Calculated properties

crystal, symmetry, case, functional, atomic volume [Å^3/atom], measured
Br2Cs2F4Zr, #123, +2% uniaxial strain along [001], DFT (PBE), 28.5, -
silica, #46, -1.6% biaxial strain in the (001) plane, non-SCC DFTB (tight binding), 16.2, unstrained SiO2 (P3221): volume 13.03 Å³/atom (diffraction)